Computed values

GGA-PBEsol gives AgCl<sub>4</sub>Cs<sub>5</sub> (I4/mmm) a B<sub>0</sub> of 12 GPa. AM05 gives Al<sub>2</sub>CuNiPt<sub>2</sub> (R3m) (+4.5% shear strain between [1-100] and [11-20]) a computed band gap E<sub>g</sub> of 0.00 eV. GGA-PBEsol predicts that Ca<sub>2</sub>Co<sub>2</sub>Mg (Immm) has a longitudinal acoustic velocity (polycrystalline average) of 4.792 km/s, an aggregate shear-wave velocity V<sub>S</sub> of 2.444 km/s and an elastic Debye temperature θ<sub>D</sub> of 301.0 K. GGA-PBEsol predicts that S<sub>5</sub>Sn<sub>4</sub>Sr<sub>2</sub>Te (C2) has a directionally averaged hole effective mass (harmonic mean) of 0.139 m_0 and a Γ-point frequency of the computational cell's topmost phonon branch of 228.0 cm^-1. In experiments on unstrained SeTa2 (P4/nmm), the band gap is 0 eV (a metal, no gap). DFT-LDA gives SeTa<sub>2</sub> (P4/nmm) (+3% biaxial strain in the (001) plane) a computed band gap E<sub>g</sub> of 0.00 eV. MACE-MPA-0 (machine-learned potential) predicts that C<sub>4</sub>Hf<sub>2</sub>MoV (Pmmm) has a G<sub>Hill</sub> of 182.6 GPa, a Young's modulus (Voigt–Reuss–Hill average) of 452.0 GPa, a Poisson's ratio from the Hill-averaged bulk and shear moduli of 0.238, a longitudinal acoustic velocity (polycrystalline average) of 7.191 km/s, an aggregate shear-wave velocity V<sub>S</sub> of 4.218 km/s and an elastic Debye temperature θ<sub>D</sub> of 623.0 K. GGA-PBEsol gives SrCa3Hg2Ge2 (P-4m2) an aggregate shear-wave velocity V<sub>S</sub> of 2.264 km/s and an elastic Debye temperature θ<sub>D</sub> of 253.0 K. r²SCAN predicts that V3Au2 (I4/mmm) has a theoretical density of 12.23 g/cm3, an average nearest-neighbour interatomic distance of 2.617 Å, an a-axis lattice constant of 3.076 Å, a lattice constant c of 15.69 Å and a V-site bond length averaged over the 14 nearest neighbours of 2.807 Å. GAM predicts that Cr<sub>2</sub>Tl (I4/mmm) has a ΔE<sub>f</sub> of 0.83 eV/atom. r²SCAN predicts that Sr2LaRuO6 (R-3) (remark: not the ground state) has a directionally averaged hole effective mass (harmonic mean) of 3.737 m_0, a Γ-point frequency of the computational cell's topmost phonon branch of 725.3 cm^-1 and a maximum spin magnetic moment on a single atom of 1.835 μ_B. DFT-LDA gives InGaBi2S2 (Cm) (+3.38% shear strain between [001] and [010]) (remark: without LO-TO splitting) a highest optical phonon frequency at Γ of 287 cm^-1. r²SCAN gives half-Heusler MgPtSb (F-43m) (-0.5% biaxial strain in the (110) plane) an average volume per atom of 20.7 Å^3/atom.